compound & symmetry & case & theory & remark & result & lab value \\
\hline
cubic SnCoMnTi & F$\bar{4}$3m, #216 & ε$_{biax}$ = -1.5% in the (001) plane & r2SCAN & without LO-TO splitting & highest optical phonon frequency at Γ 289 cm⁻¹ & - \\
rhombohedral BiTaLi$_{2}$O$_{6}$ & R3, #146 & - & r2SCAN & - & direction-averaged hole mass m$_{h}$ (harmonic mean) 2.168 m_e & - \\
rhombohedral ordered Cd$_{0.5}$Zn$_{0.5}$Te & R3m, #160 & applied [1$\bar{1}$00]–[0001] shear of +6.75% & PBEsol & - & lowest ω$_{opt}$(Γ) (< 0 if imaginary) 31.56 cm⁻¹ & - \\
cubic In$_{6}$Hf & Fm$\bar{3}$m, #225 & - & rMS-RPBEl & - & enthalpy of formation -0.06 eV/atom & - \\
tetragonal ZnPt$_{2}$Rh & P4/mmm, #123 & - & SCAN & - & enthalpy of formation -0.34 eV/atom & - \\
rhombohedral CoPtO$_{2}$ & R$\bar{3}$m, #166 & - & r2SCAN & - & density of states within about 0.2 eV of the Fermi energy 0.128 states/eV per atom & - \\
monoclinic ordered Ga$_{1.5}$Al$_{0.5}$Se$_{0.5}$Te$_{1.5}$S & Cm, #8 & - & vdW-DF2 & - & density of states within about 0.4 eV of the Fermi energy 0.094 states/eV per atom & - \\
PtAsO2F6 & Cmmm & - & rVV10 & - & calculated electronic band gap 0.00 eV & - \\
CuAl2Se3Br & Cm & on the lattice of CuAl2Se3I & PBEsol & doubtful & mean electronic dielectric constant ε$_{∞}$ 6.205; orientationally averaged refractive index in the long-wavelength limit 2.491 & - \\
trigonal HgMg$_{5}$Se$_{4}$Te$_{2}$ & P3m1, #156 & - & SevenNet-0 (machine-learned potential) & - & lowest ω$_{opt}$(Γ) (< 0 if imaginary) 20.46 cm⁻¹ & - \\
monoclinic ordered Sn$_{0.25}$Ge$_{0.75}$S & Pm, #6 & with the lattice vectors of SnGe$_{3}$Se$_{4}$ & r2SCAN+rVV10 & - & calculated minimum direct energy gap 1.720 eV & Sn0.25Ge0.75S (Pnma): smallest direct gap = 1.43 eV (nanostructure, diffuse reflectance) \\
Cs2SnGeF2Br4 & Pm & - & vdW-DF2 & - & direction-averaged hole mass m$_{h}$ (harmonic mean) 1.339 m_e & - \\
orthorhombic Zn$_{3}$BeSeTe$_{3}$ & Amm2, #38 & - & PBEsol & - & v$_{t}$ (polycrystal) 2.266 km s⁻¹; Debye temperature Θ$_{D}$ from the average sound velocity 257.3 K & - \\
tetragonal CuAlTi$_{2}$ & P4/mmm, #123 & - & MS2 & - & calculated electronic band gap 0.00 eV & - \\
rhombohedral ordered SnS$_{0.25}$Se$_{0.5}$Te$_{0.25}$ & R3m, #160 & - & HSE06 & doubtful: it includes the strain energy of another functional's geometry & enthalpy of formation -0.34 eV/atom & - \\
Ga4Te3Se & P3m1 & - & LDA & - & atomic volume 27.4 Å3/atom & - \\